Computed values

According to r2SCAN meta-GGA, Fe2Pt (space group I41/amd) has a crystal density of 12.69 g/cm³, an E<sub>compound</sub> − E<sub>competing</sub> phases of 34 meV per atom, an atomization energy per atom of 5.22 eV atom⁻¹ and an electronic DOS g(E<sub>F</sub>) of 0.64 per eV per atom. According to DFT (PBEsol), Ti<sub>2</sub>ZnN MAX phase has a crystal density of 5.70 g/cm³, an E<sub>compound</sub> − E<sub>competing</sub> phases of 42 meV per atom and an electronic DOS g(E<sub>F</sub>) of 0.52 per eV per atom. At the r2SCAN meta-GGA level, Gd<sub>2</sub>AsO<sub>5</sub> (space group P4/n, no. 85) (remark: the magnetic order is undecided) shows a magnetization M of 0.00 Bohr magnetons per atom. According to Meep, on r²SCAN+U with the gap of HSE06, the calcium molybdenum oxide CaMo<sub>2</sub>O<sub>4</sub> (space group Fd-3m, no. 227) has a WGP ER (λ = 248 nm) of 7.1 dB and a wire-grid polarizer transmittance at 248 nm of 77 %. According to evGW0, the magnesium indium selenide Mg<sub>3</sub>In<sub>2</sub>Se<sub>6</sub> (space group R3, no. 146) has a calculated band gap E<sub>g</sub> of 2.77 eV. At the r2SCAN meta-GGA level, the zirconium osmium silicide ZrOsSi (space group Pnma, no. 62) shows a shear elastic modulus of 110 GPa and a tensile modulus of 281 GPa. At the r²SCAN+rVV10 level, the yttrium aluminum sulfide Y<sub>3</sub>AlS<sub>6</sub> (space group Cmc2<sub>1</sub>, no. 36) shows a κ<sub>L</sub> along the highest-κ direction at 300 K (r2SCAN, BTE) of 4.35 W/(m·K). At the HSE06 hybrid DFT level, the calcium vanadium oxide CaV<sub>2</sub>O<sub>5</sub> (space group Pmmn, no. 59) shows a phonon mean free path at 50% cumulative lattice thermal conductivity at 300 K (BTE, HSE06) of 10.0 nm, a four-phonon scattering rate normalized to the total rate for heat-carrying phonons at 300 K (BTE at the HSE06 level) of 8.8 % and a bulk-normalised phonon thermal conductivity κ<sub>ph</sub>/κ<sub>ph</sub>,bulk at grain size d = 50 nm and T = 300 K (HSE06) of 72.7 %. According to HSE06 hybrid DFT, mercury indium sulfide thiospinel has a calculated minimum direct band gap of 1.70 eV. Experimentally, it has a smallest direct gap of 1.75 eV (optical reflection). At the r2SCAN meta-GGA level, CdAsP (011) (space group I2<sub>1</sub>2<sub>1</sub>2<sub>1</sub>, no. 24) shows a surface formation energy of 0.70 J m-2. According to r2SCAN meta-GGA, LiErSn (space group P63mc) has a spectral bandwidth of optical hyperbolicity of 0.00 eV, a chroma C* of 11, a CIELAB L* of 76, a colour coordinate a* of 1, a CIE 1976 colour parameter b* of 10 and a lowest plasma energy E<sub>p</sub> over electric-field directions of 1.75 eV. According to r2SCAN meta-GGA, a (12-32)-oriented surface of lutetium aluminum oxide Lu<sub>3</sub>AlO<sub>6</sub> (space group R-3, no. 148) has a surface formation energy of 1.63 J m-2.